Q: What does DFT (PBEsol) give for TaAs2 [C2/m] (+1.6% biaxial strain in the (010) plane)?
A: The average volume per atom is 18.1 Å^3/atom.

Task: estimate the r2SCAN meta-GGA result for BaCuO2 [No. 65].
Answer: average volume per atom 15.3 Å^3/atom

Q: What does MACE-MPA-0 (machine-learned potential) give for Ta7WC6Si2 [Cm] (-1.6% uniaxial strain along [001])?
A: The average volume per atom is 12.5 Å^3/atom.

Q: What does PET-OMat-S (machine-learned potential) give for LaPd2In [P63/mmc] (at 8 GPa)?
A: The average volume per atom is 20.7 Å^3/atom.
Measurements on LaPd2In (P63/mmc) at ambient pressure find a volume of 21.84 Å³/atom (293 K, diffraction).

Task: estimate the SevenNet-l3i5 (machine-learned potential) result for SrCu2Sb2 [No. 164].
Answer: average volume per atom 25.4 Å^3/atom

Q: What does DFT (PBE) give for Dy18MnFe2Bi6 [No. 38]?
A: The average volume per atom is 28.2 Å^3/atom.

Q: What does DFT (PBE) give for ZrCrN2 [P4/mmm]?
A: The average volume per atom is 10.9 Å^3/atom.

Task: estimate the r2SCAN meta-GGA result for Ru5Ni [No. 164].
Answer: average volume per atom 13.1 Å^3/atom

Q: What does GFN1-xTB (tight binding) give for cubic BAs [F-43m]?
A: The average volume per atom is 13.1 Å^3/atom.
Experiment gives it a volume of 13.63 Å³/atom (diffraction).

Q: What does PET-MAD-S 1.6 (machine-learned potential) give for BaBF4I [No. 216]?
A: The average volume per atom is 18.7 Å^3/atom.

Q: What does GFN1-xTB (tight binding) give for Mo3ReS8 [Pmm2] (+2% biaxial strain in the (010) plane) (remark: doubtful: it relaxed to a cell whose proportions differ from the given one's by over 8%)?
A: The average volume per atom is 18.3 Å^3/atom.

Task: estimate the PET-MAD-S 1.6 (machine-learned potential) result for cubic perovskite SrTiO3 (-2% [110] uniaxial strain).
Answer: average volume per atom 11.8 Å^3/atom
In the lab, unstrained SrTiO3 (Pm-3m) shows a volume of 11.91 Å³/atom (diffraction).

Q: What does DFT (PBE) give for Sr2RuNbO6 [No. 123] (+2% isotropic strain within the (001) plane)?
A: The average volume per atom is 13.4 Å^3/atom.

Q: What does r2SCAN meta-GGA give for fcc Al (at p = 4.5 GPa)?
A: The average volume per atom is 15.2 Å^3/atom.
Experimentally, Al (Fm-3m) at ambient pressure has a volume of 16.41 Å³/atom (diffraction).

Q: What does DFT (PBE) give for Zr2NbAl9 [No. 12]?
A: The average volume per atom is 17.1 Å^3/atom.

Task: estimate the rev-vdW-DF2 result for fcc Ta.
Answer: average volume per atom 18.5 Å^3/atom
When Ta (P-421m) is measured, the volume is 18.44 Å³/atom (295 K, diffraction).